DFT results

[HSE06] LiBGeS4 (space group I-4): volume = 19.0 Å³/atom
[r2SCAN] Al6C3N2 (space group R-3m), at 6 gigapascals: volume = 10.8 Å³/atom; vs measured: Al6C3N2 (R-3m) at ambient pressure: volume = 11.08 Å³/atom (diffraction)
[PBEsol] PtAuAg10 (space group Cm), uniaxial [010] strain of +1.6%: volume = 16.6 Å³/atom
[OFR2] Pb3Sn3S2Se4 (space group P-3m1): volume = 26.5 Å³/atom
[SOGGA] Mn3Ge (space group P63/mmc), at 8 gigapascals: volume = 11.0 Å³/atom
[rSCAN] PtCuGaIn (space group F-43m): volume = 15.8 Å³/atom
[r2SCAN] SrMgSn2Se4 (space group Cmmm): volume = 26.4 Å³/atom
[r2SCAN-L] Co3Ni (space group P-6m2), +1% biaxial strain in the (0001) plane: volume = 10.8 Å³/atom
[MACE-MPA-0 (machine-learned potential)] Ba3La6CoNi2 (space group P-31m): volume = 37.3 Å³/atom
[PBEsol] NaNbWO6 (space group P-421m): volume = 12.4 Å³/atom
[r2SCAN] Pt9LiAg2 (space group P-3m1): volume = 15.2 Å³/atom
[HSE06] post-aragonite CaCO3 (space group Pmmn): volume = 10.8 Å³/atom; vs measured: CaCO3 (R-3c): volume = 12.25 Å³/atom (297 K, diffraction)
[SevenNet-l3i5 (machine-learned potential)] TiAu4Zn3 (space group I4/mmm): volume = 16.6 Å³/atom
[HSE06] Fe6CAs2 (space group P-31m), at 10 gigapascals (remark: doubtful: it relaxed to a cell whose proportions differ from the given one's by over 8%): volume = 12.9 Å³/atom
[HSE06+D3(BJ)] RuOCl2 (space group Immm), at 2 gigapascals: volume = 17.0 Å³/atom
[r2SCAN] Hg6Cu (space group R-3m): volume = 22.9 Å³/atom
[PBEsol] W2Ag (space group Fmmm): volume = 16.0 Å³/atom
[r2SCAN+D3(BJ)] Bi4Ge3O12 (space group I4/mmm), uniaxial [110] strain of +3%: volume = 11.9 Å³/atom; vs measured: unstrained Bi4Ge3O12 (I-43d): volume = 15.34 Å³/atom (diffraction)
[SevenNet-l3i5 (machine-learned potential)] ScInPbI6 (space group P312): volume = 47.1 Å³/atom
[PBEsol+D3] ZnTe (space group P63mc), started as P63mc (form 2): volume = 27.0 Å³/atom; vs measured: ZnTe (F-43m): volume = 28.08 Å³/atom (diffraction)
[optB88-vdW] rock-salt GaTe (space group Fm-3m), at 2 GPa: volume = 25.1 Å³/atom; vs measured: GaTe (C2/m) at ambient pressure: volume = 29.94 Å³/atom (diffraction)
[r2SCAN+D3(BJ)] Hf2Sn3Te10 (space group P-3m1), -1% equibiaxial strain in (0001): volume = 31.7 Å³/atom
[PBEsol] wurtzite InSb (space group P63mc), uniaxial [0001] strain of +1.2%: volume = 34.9 Å³/atom; vs measured: unstrained InSb (F-43m): volume = 34.12 Å³/atom (diffraction)
[PBEsol] ordered Zn0.8Hg0.2Se0.2Te0.8 (space group P1): volume = 27.9 Å³/atom
[BEEF-vdW] Li4NpO5 (space group I4/m): volume = 10.1 Å³/atom
[r2SCAN] Rb2LaReN4 (space group I-4): volume = 21.5 Å³/atom
[PBEsol] Y3Pd (space group Cmcm), at 6 GPa: volume = 24.0 Å³/atom
[PBEsol] Sc4CuAuAg6 (space group I4mm): volume = 17.6 Å³/atom
[PET-OMat-S (machine-learned potential)] Fe2Pt (space group P-3m1), at 20 gigapascals: volume = 11.9 Å³/atom
[PET-OMat-S (machine-learned potential)] InBi (space group P4/nmm): volume = 31.4 Å³/atom; vs measured: volume = 29.88 Å³/atom (diffraction)
[PET-OMat-S (machine-learned potential)] AuCu3 (space group I4/mmm), uniaxial [001] strain of +3%: volume = 13.5 Å³/atom; vs measured: unstrained AuCu3 (Pm-3m): volume = 13.08 Å³/atom (diffraction)
[HSE06+D3] C5H3I2N (space group Fmm2): volume = 17.1 Å³/atom; vs measured: volume = 16.30 Å³/atom (148 K, diffraction)